Calculated properties

A (100) film of intermetallic CaPdBi (around 11 Å in thickness, indices relative to the ordered structure's axes, outermost Bi exchanged for Zn) was studied in PBEsol, where its workfunction equals 3.57 eV.
A Sb atom occupying a Se lattice site in Ag3TeSe3Br (R3m) (1 out of 12) was studied in r²SCAN, where its substitution energy E_sub equals 0.96 eV.
Bi6Se4S2Te3 (Cm) was studied in HSE06+D3, where its calculated bandgap energy equals 0.97 eV.
intermetallic La4PtNi3 (Pmm2) was studied in r²SCAN, where its E_f equals -0.51 eV per atom.
Within r2SCAN+rVV10, a Co atom occupying a Mn lattice site in Mn2IrN (manganese iridium nitride) (P-6m2) (1 out of 18) (remark: doubtful: it includes the strain energy of another functional's geometry) is found to have a substitution energy E_sub of 0.75 eV.
The (10-11) surface of Au4In2Sb (R-3m) (9.4 Å film) was studied in r²SCAN, where its surface energy γ equals 0.47 J/m^2.
Within MVS, a neutral vacant N site (site 1 of 3) in Ti6N5 (titanium nitride) (C2/m) (supercell of 33 atoms) is found to have a DOS near EF (about ±0.4 eV) of 0.418 states/eV per atom.
Within r²SCAN, a neutral Nb-on-Ta antisite in TaNb4Si3 (C2/c) (32-atom cell, from the pure elements) is found to have an E_form of -0.10 eV.
A Si atom occupying an Al lattice site (7-fold site) in LaAl3Ge2 (lanthanum aluminum germanide) (P63/mmc) (1 out of 18) was studied in PBEsol, where its substitution energy E_sub equals 0.30 eV.
Within r2SCAN+SOC, a (11-20)-oriented surface of AuIn4Sb (gold indium antimonide) (R-3m) (thickness t = 4.6 Å) (remark: doubtful: it includes the strain energy of another functional's geometry) is found to have a surface energy γ of 0.49 J/m^2.
A (10-10)-oriented surface of intermetallic Ag3Cu (P63/mmc) (thickness t = 9.7 Å) was studied in r²SCAN, where its workfunction equals 4.36 eV.
Within MS2, a (11-20)-oriented surface of KLi2As (potassium lithium arsenide) (R-3m) (thickness t = 11.0 Å) (remark: doubtful: it includes the strain energy of another functional's geometry) is found to have a surface energy γ of 0.69 J/m^2.
A Bi atom occupying a Zn lattice site (6-fold site) in ordered inverse spinel Zn2TiO4 (1 out of 8) was studied in AM05 (remark: doubtful), where its net spin magnetization integrated over the cell equals 0.000 μ_B and its largest on-site spin moment equals 0.000 μ_B.
Neutral antisite Cd on the Te sublattice in ordered Cd0.75Zn0.25Se0.5Te0.5 (Amm2) (supercell of 32 atoms) was studied in HISS, where its calculated maximum gap around the Fermi energy equals 1.203 eV and its calculated E_gap (HOMO-LUMO) equals 1.203 eV.
intermetallic PdNiAu6 (I4/mmm) was studied in r²SCAN (remark: without LO-TO splitting), where its highest Γ-point phonon frequency equals 193 cm⁻¹.
A neutral N-on-Ga antisite (site 1 of 3) in Ga3SiCN3 (Pm) (32-atom cell) was studied in LDA, where its calculated E_gap (HOMO-LUMO) equals 0.248 eV.
Within mBEEF, a neutral vacant C site (site 2 of 2) in Si7C3 (I-4m2) (in the carbon-rich limit, using a cell of 50 atoms) (remark: doubtful: it includes the strain energy of another functional's geometry) is found to have an E_form of 4.11 eV.
Within PET-OMat-S (machine-learned potential), an Au atom occupying a Zn lattice site in intermetallic TiCu4ZnAl2 (P4/mmm) (1 out of 4) is found to have a substitution energy E_sub of 0.18 eV.
Within PBEsol, the (100) surface of Hf4RuRh3 (I4/mmm) (9.0 Å film) is found to have a DOS near EF (about ±0.2 eV) of 0.583 states/eV per atom.
Within SCAN+rVV10, a P atom occupying a C lattice site (next to 1 Si, 2 Ti and 1 W) in WTi2SiC4 (Pm) (1 out of 16) is found to have a DOS near EF (about ±0.4 eV) of 0.324 states/eV per atom.
A (100)-oriented surface of Y4N3 (yttrium nitride) (I4/mmm) (thickness t = 12.2 Å) was studied in HSEsol, where its calculated bandgap energy equals 0.00 eV.
Within TM, ordered Hf0.5Ti0.5O2 (I41md) is found to have an E_f of -3.34 eV per atom. As measured, HfTiO4 (orthorhombic alpha-PbO2 type, disordered, Pbcn) has a formation enthalpy of -2034 kJ/mol, or -3.513 eV/atom (powder, 298 K, oxide-melt solution calorimetry with tabulated oxide enthalpies).
Within PET-OMat-S (machine-learned potential), ordered In0.4Ga0.6P0.2Sb0.8 (R3m) is found to have a C44 of 20.36 GPa, a Poisson's ratio (Hill) of 0.275, a HV (empirical estimate) of 3.400 GPa, a longitudinal wave speed cL in a polycrystal of 3.744 km s⁻¹, a transverse wave speed cT in a polycrystalline solid of 2.087 km s⁻¹ and a Debye temperature derived from elastic moduli of 220.9 K.
Within LDA, Pt3Pd3GeSi2 (P3) is found to have a DOS near EF (about ±0.4 eV) of 0.223 states/eV per atom.